Computed values

formula & space group & case & observed & theory & remark & theoretical energy gap [eV] \\
\hline
IrRu$_{2}$ intermetallic & I4/mmm, no. 139 & - & - & DFT-HSE06 & - & 0.00 \\
indium aluminum nitride (InAl$_{4}$N$_{5}$) & I$\bar{4}$, no. 82 & - & Al0.8In0.2N (alloy, P63mc): band gap = 4.24 eV (film, along c, 300 K, spectroscopic ellipsometry) & DFT-HSE06 & - & 4.13 \\
strontium titanium nitride (SrTiN$_{2}$) & P4/nmm, no. 129 & - & band gap = 1.63 eV (polycrystal, optical absorption edge) & DFT-PBEsol & - & 0.72 \\
Bi$_{2}$Se$_{2}$Te & I4/mmm, no. 139 & - & Bi2Se2Te (alloy, R-3m): band gap = 0.25 eV (ARPES at 10-80 K) & SG4 & - & 0.00 \\
MgMnNi4Au2N2 & I4/mmm & -3% biaxial strain in the (100) plane, other dimensions held & - & DFT-HSE06 & not the ground state & 0.00 \\
Sc$_{4}$SnN$_{2}$Se & P$\bar{6}$m2, no. 187 & - & - & HISS & - & 0.00 \\
strontium indium oxide (Sr$_{2}$InO$_{4}$) & I4/mmm, no. 139 & - & - & DFT-HSE06 & - & 0.00 \\
SrAg$_{5}$ intermetallic & F$\bar{4}$3m, no. 216 & keeping the LaAg$_{5}$ lattice & - & DFT-HSE06 & - & 0.00 \\
SbScF$_{6}$ & R$\bar{3}$, no. 148 & - & - & DFT-r2SCAN & - & 4.62 \\
Sc4PAs3 & Cmmm & - & - & r2SCAN+SOC & - & 0.00 \\
sodium palladium carbide (Na$_{2}$PdC$_{2}$) & P$\bar{3}$m1, no. 164 & ε_[0001] = -1.2%, uniaxial & unstrained Na2PdC2 (P-3m1): smallest direct gap = 2.09 eV (powder, diffuse reflectance) & DFT-HSE06 & doubtful: the k-points may have missed a band edge, or a crossing of bands & 1.60 \\
AlScGa intermetallic & P6$_{3}$/mmc, no. 194 & - & - & N12 & - & 0.00 \\
cesium rubidium gold iodide (CsRbAuI) & F$\bar{4}$3m, no. 216 & - & - & DFT-PBEsol & - & 2.81 \\
hafnium zirconium niobium nitride (Hf$_{2}$ZrNbN$_{4}$) & P3m1, no. 156 & - & - & DFT-r2SCAN & - & 0.00 \\
Cs$_{2}$SnBrI$_{3}$ & Immm, no. 71 & - & - & evGW@r2SCAN & - & 2.22 \\
InGaSc2N4 & R3m & keeping the InGaAl2N4 lattice & - & HISS & - & 3.53 \\
antifluorite Li$_{2}$O & - & +4.5% uniaxial deformation along [111], cell otherwise fixed & unstrained Li2O (Fm-3m): band gap = 8.0 eV (single crystal) & DFT-PBEsol & - & 4.74 \\
MgInZr$_{8}$Ag$_{2}$ intermetallic & I4/mmm, no. 139 & keeping the MgInZr$_{8}$Cu$_{2}$ lattice & - & HISS & - & 0.00 \\
Li$_{3}$SbSe$_{2}$Te$_{2}$ & Cmm2, no. 35 & - & - & HISS & - & 2.35 \\
vanadium selenide (VSe) & Pnma, no. 62 & - & - & DFT-PBEsol & - & 0.00 \\
Ru$_{3}$Ir$_{2}$Ag intermetallic & P3m1, no. 156 & - & - & DFT-HSE06 & - & 0.00 \\
rhombohedral Al$_{4}$C$_{3}$ & R$\bar{3}$m, no. 166 & - & band gap = 2.3 eV (single crystal, optical absorption) & WC & - & 1.26 \\
indium gallium aluminum nitride (InGa$_{3}$AlN$_{5}$) & R3m, no. 160 & (0001)-plane biaxial strain: +1.6% & - & HISS & - & 2.85 \\
niobium sulfide (NbS$_{2}$) & R$\bar{3}$m, no. 166 & (0001)-plane biaxial strain: -0.5% & unstrained NbS2 (P63/mmc): band gap = 0 eV (a metal, no gap) & HSE06+D3(BJ) & - & 0.00 \\
magnesium indium gallium sulfide (MgInGa$_{4}$S$_{8}$) & F$\bar{4}$3m, no. 216 & ε_[111] = -1%, uniaxial & - & DFT-HSE06 & - & 0.00 \\
scandium aluminum nitride (ScAlN$_{2}$) & Pmc2$_{1}$, no. 26 & +1.5% uniaxial deformation along [010], cell otherwise fixed & - & WC & - & 1.61 \\
CsNaMoCl6 & P312 & - & - & DFT-HSE06 & - & 1.51 \\
scandium zinc gallium selenide (ScZn$_{3}$GaSe$_{6}$) & R3m, no. 160 & - & - & DFT-HSE06 & - & 0.30 \\
potassium lanthanum iron oxide (KLa$_{2}$FeO$_{6}$) & R$\bar{3}$, no. 148 & - & - & AM05 & - & 0.72 \\
scandium gold germanide (ScAuGe) & F$\bar{4}$3m, no. 216 & ε_[111] = +1.6%, uniaxial & - & DFT-r2SCAN & - & 0.32 \\
Ag$_{2}$Sn intermetallic & C2/c, no. 15 & - & - & DFT-r2SCAN & - & 0.00 \\
Ba2FeO2F2 & I4/mmm & - & - & HSE03 & doubtful & 1.71 \\